Calculated properties

Within r²SCAN, LaCdPS (R-3m) (+5.4% shear strain between [0001] and [1-100]) is found to have an electron effective mass m* of 0.22 mₑ. Ag1 Au1 Pt6 (P4/mmm, No. 123) was studied in EAM (force field), where its volume per atom equals 15.3 Å³ per atom. Within MACE-MPA-0 (machine-learned potential), B6 Cr1 Mn2 (P6/mmm, No. 191) is found to have a volume per atom of 7.3 Å³ per atom. Cs2 F6 Li1 Rh1 (Fm-3m, No. 225) was studied in PBEsol, where its electron effective mass m* equals 2.51 mₑ. Within PBEsol, Cr1 Pt9 Ti2 (P4/mmm, No. 123) (-3% (110) biaxial strain) is found to have a lattice parameter a of 3.890 Å, a cell length c of 11.32 Å, a mass density of 18.49 g cm⁻³, a mean nearest-neighbour (NN) spacing of 2.666 Å, a shortest Pt nearest-neighbour distance of 2.666 Å and a longest center-to-vertex distance in the Pt coordination polyhedron of 2.833 Å. Experimentally, unstrained Sb2Te3 (R-3m) has a band gap of 0.28 eV. Within HSE06+D3, α-Sb2Te3 (strained +3.6% in shear between [11-20] and [1-100]) is found to have a calculated VBM–CBM gap of 0.25 eV. Experiment gives ZnF2 (P42/mnm) a highest zone-centre phonon of 522 cm⁻¹ (polarized Raman scattering at room temperature). rutile ZnF2 was studied in SevenNet-0 (machine-learned potential) (remark: without LO-TO splitting), where its highest phonon wavenumber at q = 0 (without LO–TO splitting) equals 476 1/cm. Co8 W1 (I4/mmm, No. 139) was studied in HSE06, where its calculated VBM–CBM gap equals 0.00 eV. Ge2H12B2N2 (P21/c) (at 4 GPa) was studied in r²SCAN+rVV10, where its electron effective mass m* equals 0.56 mₑ. Ba3SiN3 (R-3) was studied in r²SCAN (remark: doubtful: the gap is so narrow that the bands may be crossed or inverted), where its calculated VBM–CBM gap equals 0.14 eV. Sc4ZrLi5 (P4/mmm) was studied in HSE12s, where its calculated VBM–CBM gap equals 0.00 eV. Ir3 Mo1 Ti4 (I4/mmm, No. 139) was studied in rev-vdW-DF2, where its ΔEf equals -0.80 eV/atom. As4 B3 Ga3 P2 (P3m1, No. 156) was studied in SevenNet-l3i5 (machine-learned potential), where its elastic constant C44 equals 33.99 GPa, its ν_VRH equals 0.301, its Vickers hardness HV from an empirical formula equals 5.754 GPa, its longitudinal sound velocity vl (polycrystalline) equals 5.266 km/s, its polycrystalline transverse sound velocity equals 2.809 km/s and its θD^el equals 361.4 K. Ni1 Ta1 (Pm-3m, No. 221) was studied in MS2, where its density of electronic states g(E) within roughly 0.2 eV on either side of the Fermi level equals 1.311 states/eV per atom. Within GLLB-SC, Be1 Se1 (P-3m1, No. 164) is found to have a hole eff. mass (directional harmonic avg.) of 0.507 mₑ. Co3 Cu1 Mo3 (R3m, No. 160) (under 12 GPa pressure) was studied in N12, where its density of electronic states g(E) within roughly 0.2 eV on either side of the Fermi level equals 1.108 states/eV per atom, its spin polarization near EF equals -1.67 % and its maximum local spin moment equals 0.593 μB. Within PET-OMAD-S (machine-learned potential), Au1 Cu2 Li1 (I-4m2, No. 119) (+2.4% (110) biaxial strain) is found to have a strain energy Es of 8.338 meV atom⁻¹ and an average in-plane stress (tensile positive) of 4.254 GPa. Al1 C4 Cs2 Ga1 O12 (P-1, No. 2) (+2% strain along [100], no Poisson relaxation) was studied in RS-DDH, where its calculated minimum direct energy gap equals 7.915 eV and its median energy of optical excitations equals 16.88 eV. Al3 Ga5 S3 Se5 (P3m1, No. 156) was studied in r²SCAN+D3(BJ), where its volume per atom equals 23.4 Å³ per atom. TlSbF6 (R-3m) (started as C2/m) was studied in PET-MAD-S 1.6 (machine-learned potential), where its volume per atom equals 16.9 Å³ per atom. LaNi12B6 (R-3m) was studied in HSE06, where its ΔEf equals -0.33 eV/atom. Within r²SCAN+SOC, Co1 Rh1 (Pnma, No. 62) is found to have a magnetization M of 1.46 Bohr magnetons per atom. Within PET-MAD-S 1.6 (machine-learned potential), ordered Ir2Si0.5Ge0.5 (Pmn2_1, No. 31) is found to have a volume per atom of 13.8 Å³ per atom. In2 O1 Ti6 (Fm-3m, No. 225) was studied in MS-B86bl (remark: doubtful: the gap is so narrow that the bands may be crossed or inverted), where its calculated minimum direct energy gap equals 0.153 eV.